- Ni2CuSn (#123), ordered P4/mmm structure with 67% unlike-atom pairs: PBEsol calculated VBM–CBM gap 0.00 eV
- MgHgTe2 (#227): PBEsol+D3(BJ) calculated VBM–CBM gap 0.00 eV
- Y2GeSiO7 (#6), (001) biaxial strain, ε = -1%: HSE06@PBE calculated VBM–CBM gap 5.98 eV
- Zr4C3N (#221), lattice parameters set to Ti4C3N values: LDA (VWN) calculated VBM–CBM gap 0.00 eV
- Pb2AsTaO6 (Amm2): PBEsol calculated VBM–CBM gap 0.65 eV
- 2H-BaMnO3 (P63/mmc), -1% biaxial strain in the (10-10) plane: PBEsol (remark: not the ground state) calculated VBM–CBM gap 0.00 eV
- GaB3As3Sb (Pmm2): B3PW91 calculated VBM–CBM gap 1.35 eV
- lead zirconate titanate 50/50 (#99): HSE06 calculated VBM–CBM gap 3.68 eV
- CoAg (#166), non-spin-polarized: RPBE calculated VBM–CBM gap 0.00 eV
- WMn (#65), [100]–[001] shear strain: +3.38%: LAK calculated VBM–CBM gap 0.00 eV
- TiO2 (Pbcn), on the lattice of GeO2: r²SCANh calculated VBM–CBM gap 3.97 eV [expt.: TiO2 (Pbcn): band gap 3.18 eV (powder, nanostructure, valence-loss EELS and UV-VIS diffuse reflectance)]
- KSrHfBiO6 (#216), (001) biaxial strain, ε = +1.5%: r2SCAN calculated VBM–CBM gap 1.76 eV
- cubic perovskite rubidium germanium triiodide: RPBE calculated VBM–CBM gap 0.77 eV
- TiSnSe4 (#156): LDA calculated VBM–CBM gap 0.00 eV
- silicon dioxide (#1), (001) biaxial strain, ε = +0.5%: LDA calculated VBM–CBM gap 6.69 eV [expt.: unstrained SiO2 (amorphous, fused silica): band gap 8.9 eV]
- Mn3S4 (#227): HSE06 (remark: not the ground state) calculated VBM–CBM gap 0.00 eV